Q: What does HSE06@PBE give for CdHgTe2 (P1, #1)?
A: The calculated minimum direct band gap is 0.809 eV.

When SiO2 (P42/mnm) is measured, the optical gap is 8.75 eV (single crystal, 290 K, optical absorption threshold).
Task: estimate the r2SCANh result for α-PbO2-type SiO2.
Answer: calculated minimum direct band gap 7.562 eV

Q: What does DFT-PBE give for Zn2SSe (P3m1, #156) (at 3 GPa)?
A: The calculated minimum direct band gap is 1.479 eV.

Task: estimate the DFT (LDA) result for NaLaS2 (R-3m, #166).
Answer: calculated minimum direct band gap 2.827 eV

Task: estimate the hybrid DFT (HSE06) result for BeZnS2 (P3m1, #156).
Answer: calculated minimum direct band gap 4.229 eV

Q: What does hybrid DFT (HSE06) give for PbCdS2 (I4/mcm, #140)?
A: The calculated minimum direct band gap is 0.504 eV.

Task: estimate the HSE06@PBE result for Ba2LaSbO6 (C2/m, #12) (at 3 GPa).
Answer: calculated minimum direct band gap 6.136 eV

Task: estimate the GFN1-xTB (tight binding) result for SbB7N8 (Cm, #8).
Answer: calculated minimum direct band gap 1.658 eV